{"formula": "KPt3Ga2", "sg": "P6/mmm, #191", "case": "neutral Pt monovacancy", "xc": "r2SCAN with the RPA's correction", "RPA-corrected platinum vacancy formation energy [eV]": 1.55}
{"formula": "Sr2ZnO3", "sg": "Cmc21", "xc": "DFT-HSE06", "calculated electronic band gap [eV]": 3.7}
{"formula": "Eu5Rh2", "sg": "C2/c, #15", "xc": "r2SCAN+rVV10", "bulk modulus B0 [GPa]": 38}
{"formula": "PtSe(120) surface", "sg": "P42/m, #84", "xc": "r2SCAN+rVV10", "γ_surf [J m-2]": 1.1}
{"formula": "BaGaGe(10-14) surface", "sg": "P63/mmc, #194", "xc": "DFT-r2SCAN", "remark": "on (10−14), N next to Ba, H to Ga", "DFT-r2SCAN energy of side-by-side NH3 dissociation products [eV]": -0.58}
{"formula": "Pd5S2(100) surface", "sg": "C2/c, #15", "xc": "RPBE", "oxygen adsorption energy calculated with the RPBE functional [eV]": 1.514, "RPBE adsorption energy of OOH [eV]": 4.24, "relative adsorption energy Ead(O) − Ead(OOH) at the RPBE level [eV]": -2.72}
{"formula": "Nb3C", "sg": "Pmmn", "case": "interstitial C", "xc": "DFT-r2SCAN", "C binding energy (one added atom) [eV]": 0.48, "V(host + one C atom) − V(host) [Å³]": 6.7, "change in total magnetic moment of the cell on adding one C atom [μB]": 0.00}
{"formula": "TlBiS2", "sg": "R-3m", "measured": "volume 26.59 Å³/atom (295 K, diffraction)", "xc": "r2SCAN+rVV10", "atomic volume [A^3/atom]": 27}
{"formula": "chromium uranate", "sg": "Pbcn, #60", "xc": "DFT-HSE06", "total magnetic moment per atom [μ_B/atom]": 0.7}
{"formula": "Ba2Pd5Ge4", "sg": "Cmce, #64", "xc": "DFT-r2SCAN", "shear modulus [GPa]": 33, "modulus of elasticity [GPa]": 87}
{"formula": "TiVB4", "sg": "Immm", "xc": "DFT-r2SCAN", "atomic volume [A^3/atom]": 8}
{"formula": "Ba3Co10O17", "sg": "R-3m, #166", "xc": "r2SCAN+rVV10", "max. atomic moment [μB]": 2.45, "volume magnetization μ0M [T]": 0.10, "absolute DOS spin polarization at EF [%]": 20, "energy gain of the FM state over the most stable alternative spin configuration [meV per magnetic atom]": -50}
{"formula": "Ce4GeTe3", "sg": "I4/mmm, #139", "xc": "r2SCAN+rVV10", "E_f [eV per atom]": -1.5}
{"formula": "Ta2Nb3B6", "sg": "Cmmm, #65", "xc": "DFT-r2SCAN", "total magnetic moment per atom [μ_B/atom]": 0.0}
{"formula": "stannite Cu2HgGeTe4", "sg": "I-42m, #121", "xc": "HISS", "band gap calculated with HISS [eV]": 0.60, "offset of the lowest direct gap above the band gap calculated with HISS [eV]": 0.09}
{"formula": "dhcp samarium", "sg": "P63/mmc, #194", "measured": "Sm (α, R-3m): density 7.536 g/cm³ (293 K)", "xc": "DFT-r2SCAN", "density [g/cm^3]": 7.33, "DOS at the Fermi level [per eV per atom]": 1.16}
{"formula": "Gd2Ni3Si(10-11) surface", "sg": "P63/mmc, #194", "xc": "DFT-r2SCAN", "workfunction [eV]": 3.0}
{"formula": "CuMgInTe3", "sg": "C2221, #20", "xc": "DFT-HSE06", "calculated direct gap Eg^dir [eV]": 1.49, "calculated electronic band gap Eg with SOC included [eV]": 1.25}
{"formula": "Cu2CdGeSe2S2", "sg": "Pmn21, #31", "xc": "DFT-r2SCAN", "E_f [eV per atom]": -0.5}
{"formula": "PaPt8", "sg": "I4/mmm, #139", "xc": "DFT-r2SCAN", "bulk modulus B0 [GPa]": 241}
{"formula": "K3YSi2O7", "sg": "P63/mcm", "xc": "DFT-r2SCAN", "E_f [eV per atom]": -2.9}
{"formula": "Nb5Se2S2", "sg": "C2/m, #12", "xc": "r2SCAN+rVV10", "shear modulus [GPa]": 67, "modulus of elasticity [GPa]": 173}
{"formula": "Y3CdO", "sg": "Pm-3m, #221", "xc": "r2SCAN+rVV10", "density [g/cm^3]": 6.09, "E_hull (compound itself excluded from the hull) [meV/atom]": -15, "atomisation energy per atom [eV per atom]": 4.93, "DOS at the Fermi level [per eV per atom]": 0.38}
{"formula": "orthorhombic yttrium orthoaluminate", "xc": "DFT-HSE06", "calculated electronic band gap [eV]": 7.4}